DFT results

## C38H22 in P21/c, monoclinic, P = 2 GPa
r²SCAN+D3(BJ) results
a-axis length: 11.09 Å
lattice parameter b: 5.681 Å
lattice constant c: 17.55 Å
crystallographic density D_x: 1.464 g/cm³
⟨d_NN⟩: 1.154 Å
shortest C–neighbor distance in the first coordination shell: 1.077 Å
measured: C38H22 (P21/c): a = 11.787, b = 5.957, c = 18.334 Å (single crystal, 173 K, single-crystal X-ray diffraction, on the paper's own axes)

## dysprosium oxide (Dy2O3) in P-3m1, trigonal
MACE-MPA-0 (machine-learned potential) results
volume: 13.7 Å³/atom
measured: Dy2O3 (Ia-3): volume 15.01 Å³/atom (diffraction)

## Ir3PtAl4 in R-3m
TM results
average DOS within approximately ±0.2 eV of the Fermi level: 0.721 states/eV per atom

## Al7PAs4Sb2 in R3m
B3LYP results
calculated minimum direct band gap: 1.753 eV

## SiC2N4 in Pn-3m, cubic
r²SCAN+rVV10 results
volume: 20.9 Å³/atom

## PuNTe in P4/nmm, +3% biaxial strain in the (001) plane
DFT-LDA results
average DOS within approximately ±0.2 eV of the Fermi level: 1.953 states/eV per atom
spin polarization near the Fermi level: 72.80 %
maximum local spin moment: 3.405 μ_B

## ordered Sr0.5Ca1.5CoAgN in Fmmm, orthorhombic
r2SCAN meta-GGA results
crystallographic density D_x: 5.055 g/cm³
⟨d_NN⟩: 2.356 Å
a-axis length: 7.031 Å
lattice parameter b: 10.23 Å
lattice constant c: 10.40 Å
mean distance between the cobalt site and the 2 closest atoms: 1.759 Å

## ordered ZnS0.75Te0.125Se0.125 in Pm, monoclinic
mBJ results
calculated minimum direct band gap: 3.226 eV

## Mo3Co3Pt in R3m, rhombohedral, P = 8 GPa
DFT (PBEsol) results
a-axis length: 2.640 Å
lattice constant c: 44.85 Å
crystallographic density D_x: 12.14 g/cm³
⟨d_NN⟩: 2.554 Å
mean distance between the platinum site and the 12 closest atoms: 2.628 Å

## PbTaO3 in Pm-3m, cubic
DFT (PBEsol) results
volume: 13.2 Å³/atom

## AgH2PO4 in Fdd2, orthorhombic, lattice parameters set to KH2PO4 values
HSE06 hybrid DFT results
calculated minimum direct band gap: 4.568 eV

## Be2Sn2P3Bi in C2, monoclinic
DFT (PBEsol) results
average DOS within approximately ±0.2 eV of the Fermi level: 0.018 states/eV per atom
isotropic shear modulus μ (Hill approximation): 41.64 GPa
Young's modulus (Voigt–Reuss–Hill average): 103.7 GPa
Hill-averaged Poisson ratio: 0.245
aggregate compressional wave velocity V_P: 4.814 km/s
aggregate shear-wave velocity V_S: 2.798 km/s

## Ti3Ga4 in Immm, +2% uniaxial strain along [100]
r2SCAN meta-GGA results
a-axis length: 3.132 Å
lattice parameter b: 4.041 Å
lattice constant c: 17.56 Å
crystallographic density D_x: 6.312 g/cm³
⟨d_NN⟩: 2.551 Å
shortest Ga–neighbor distance in the first coordination shell: 2.399 Å

## Lu2Pt2O7 in Fd-3m, cubic, under biaxial strain of -3.6% in the (111) plane, other dimensions fixed
DFT (PBEsol) results
strong-absorption edge at α = 10 × 10⁴ cm⁻¹: 3.064 eV
reflectance at 589 nm: 24.91 %
real part of the complex refractive index at 589 nm: 2.993
extinction coefficient at 589 nm: 0.009
real part of the complex refractive index at 193 nm: 2.167
extinction coefficient at 193 nm: 1.280

## iron disilicide (FeSi2) in Cmce, orthorhombic
HISS results
calculated minimum direct band gap: 2.089 eV
measured: smallest direct gap 0.84 eV (β, 298 K, optical measurements)

## ordered Hf0.5Ti0.5GeO4 in I-4, tetragonal
DD-PBE0 results
calculated minimum direct band gap: 4.356 eV
median photon energy of the optical transitions: 9.651 eV

## PtAgCuAl in Pmmm, orthorhombic
LAK results
remark: doubtful: it includes the strain energy of another functional's geometry
ΔE_f: -0.30 eV/atom

## Co6Al2BC in R-3m
r2SCAN meta-GGA results
crystallographic density D_x: 6.849 g/cm³
⟨d_NN⟩: 2.010 Å
a-axis length: 5.282 Å
lattice constant c: 25.91 Å
mean distance between the cobalt site and the 2 closest atoms: 1.868 Å

## Hf2WAl2Ga in C2/m, +4.5% shear strain between [001] and [010]
r2SCAN meta-GGA results
⟨d_NN⟩: 2.742 Å
shortest W–neighbor distance in the first coordination shell: 2.623 Å
longest W–X distance (X = first-shell neighbor): 2.684 Å

## Ti4Co3 in R-3, rhombohedral
DFT (PBEsol) results
a-axis length: 11.13 Å
lattice constant c: 5.100 Å
crystallographic density D_x: 6.707 g/cm³
⟨d_NN⟩: 2.522 Å

## Ni4CuIn5 in P3m1, trigonal
PET-OMat-S (machine-learned potential) results
stiffness matrix element C11: 84.62 GPa
stiffness matrix element C12: 62.09 GPa
stiffness matrix element C13: 81.04 GPa
stiffness matrix element C33: 132.4 GPa
stiffness matrix element C44: -320.0 GPa

## Ti5CrMn6 in Immm, orthorhombic, P = 2.5 GPa
vdW-DF-C09 results
volume: 12.2 Å³/atom

## CoNi8 in I4/mmm, tetragonal
HISS results
net magnetic moment μ: 0.92 μ_B/atom

## Cs2RbBiF6 in Fm-3m
r2SCAN meta-GGA results
volume: 23.6 Å³/atom
measured: volume 22.96 Å³/atom (diffraction)